According to r2SCAN, trigonal Cu2ZrP2 [No. 164] (uniaxial strain ε = +4.5% along [0001]) has a volume per atom of 16 Å³ per atom. At the PBEsol level, Pb3Sn2SeTe4 [R-3m] (+1.6% biaxial strain in the (11-20) plane) (remark: doubtful: the gap is so narrow that the bands may be crossed or inverted) shows a calculated minimum direct energy gap of 0.255 eV. According to r2SCAN+SOC, KCdTlCl6 [P312] has a volume per atom of 30 Å³ per atom. At the r2SCAN level, CuAu-type copper indium selenide shows a Hill-averaged shear modulus G_H of 22.76 GPa, a polycrystalline Young's modulus (Hill) of 60.78 GPa, a stiffness matrix element C11 of 99.18 GPa, a stiffness matrix element C12 of 34.06 GPa, a stiffness matrix element C13 of 52.21 GPa and a stiffness matrix element C33 of 78.23 GPa. Experimentally, CuInSe2 (I-42d) has a shear modulus of 21.81 GPa (polycrystal, 295 K, from pulse-echo speeds of sound). Experimentally, CuInSe2 (chalcopyrite, I-42d) has a Young's modulus of 68.8 GPa (ultrasound). At the r2SCAN+rVV10 level, monoclinic Hf2TiSnS4Se4 [No. 12] (remark: doubtful: the cell and its end members may not have kept one structure) shows a mixing energy relative to HfTiS2Se2 and HfSnS2Se2 in the P-3m1 structure of 21.34 meV atom⁻¹. At the optB86b-vdW level, trigonal ZrSn2S2Se4 [No. 156] shows a volume per atom of 25 Å³ per atom. According to SOGGA, TaAlSi [Fdd2] has a formation energy per atom of -0.5 eV atom⁻¹. According to PBEsol, orthorhombic Rh4GaAlSn2 [No. 47] (lattice parameters set to Co4GaAlSn2 values) has an electronic density of states near the Fermi level (within about 0.2 eV) of 0.703 states/eV per atom.